The neutral Th_Fe defect in ThFe₄P₁₂ (space group Im3̄, cubic) (simulation box of 34 atoms) was studied in DD-r2SCANH, where its calculated widest gap near the Fermi level equals 0.226 eV and its calculated gap between filled and empty levels equals 0.226 eV.
WMo₂S₃Se₃ (space group P3m1, trigonal) was studied in r2SCAN+D3(BJ), where its calculated widest gap near the Fermi level equals 0.872 eV and its calculated gap between filled and empty levels equals 0.872 eV.
Ga₄Al₃As₇ (space group R3, rhombohedral) was studied in HSE06, where its calculated widest gap near the Fermi level equals 2.000 eV and its calculated gap between filled and empty levels equals 2.000 eV.
Pb₆SSe₃Te₂ (space group Pmm2, orthorhombic) was studied in DSH, where its calculated widest gap near the Fermi level equals 0.543 eV and its calculated gap between filled and empty levels equals 0.543 eV.
Within HSE06, In substituting for Zn (site 3 of 3) in Zn3S2Se (space group Cmc21) (8.33% In) is found to have a calculated widest gap near the Fermi level of 2.231 eV and a calculated gap between filled and empty levels of 0.000 eV.
Within HSE06, the neutral Ca_Zr defect in calcium hexafluorozirconate (space group Cmme, orthorhombic) (simulation box of 32 atoms) (remark: doubtful: the cell's symmetry or starting geometry may have kept it from a lower structure) is found to have a calculated widest gap near the Fermi level of 7.369 eV, a calculated gap between filled and empty levels of 0.355 eV and a largest spin moment on one atom of 0.403 μB.
Within r2SCAN, the Sn_As defect in scheelite-type lanthanum arsenate (1-in-4 replacement) is found to have a calculated widest gap near the Fermi level of 4.411 eV and a calculated gap between filled and empty levels of 0.000 eV.
The neutral V_Ag defect (site 2 of 2) in AgSAsO (space group P2₁, monoclinic) (simulation box of 32 atoms) was studied in r2SCAN, where its calculated widest gap near the Fermi level equals 1.951 eV and its calculated gap between filled and empty levels equals 0.000 eV.
Re substituting for Ge in GeAs2Te4 (space group R-3m) (1 in 4) was studied in HSE03 (remark: doubtful: the moment doesn't fit the electron count, so bands are partly filled on this k-mesh), where its calculated widest gap near the Fermi level equals 0.216 eV, its calculated gap between filled and empty levels equals 0.000 eV, its net spin moment of the cell equals 1.495 μB and its largest spin moment on one atom equals 1.393 μB.
The neutral V_S defect (site 5 of 8) in BeCdZn₂S₄ (space group Cm, monoclinic) (simulation box of 32 atoms) was studied in DD-r2SCANH, where its calculated widest gap near the Fermi level equals 2.971 eV and its calculated gap between filled and empty levels equals 2.971 eV.
ordered Hg₀.₂₅Zn₀.₇₅Se (space group P3m1, trigonal) was studied in DD-PBE0, where its calculated widest gap near the Fermi level equals 1.095 eV and its calculated gap between filled and empty levels equals 1.095 eV.
Within evGW0@r2SCAN, NaLiSeO₄ (space group I4̄, tetragonal) is found to have a calculated widest gap near the Fermi level of 8.243 eV and a calculated gap between filled and empty levels of 8.243 eV.
Measurements on undoped Sb2SeTe2 (R-3m) find a band gap of 0.34 eV (296 K, optical transmission). Within HSE06+D3(BJ), the Ge_Se defect in tetradymite-type Sb₂SeTe₂ (1-in-7 replacement) (remark: doubtful: the step to a band edge, which was taken from another method's bands, may not hold here) is found to have a calculated widest gap near the Fermi level of 0.237 eV.
Within HSE06, a neutral Ba vacancy (site 2 of 2) in Ba3ZrTi2O9 (space group Amm2) (30-atom cell) is found to have a calculated widest gap near the Fermi level of 2.890 eV, a calculated gap between filled and empty levels of 0.000 eV, a net spin moment of the cell of 2 μB and a largest spin moment on one atom of 0.593 μB.
In the lab, BaZrO3 (cubic perovskite, Pm-3m) shows a band gap of 5.3 eV. barium zirconate (space group I4/mcm, tetragonal) was studied in RS-DDH, where its calculated widest gap near the Fermi level equals 5.350 eV and its calculated gap between filled and empty levels equals 5.350 eV.
CaCoC₂O₆ (space group R3̄, rhombohedral) was studied in HSE06, where its calculated widest gap near the Fermi level equals 4.533 eV, its calculated gap between filled and empty levels equals 4.533 eV and its largest spin moment on one atom equals 2.732 μB.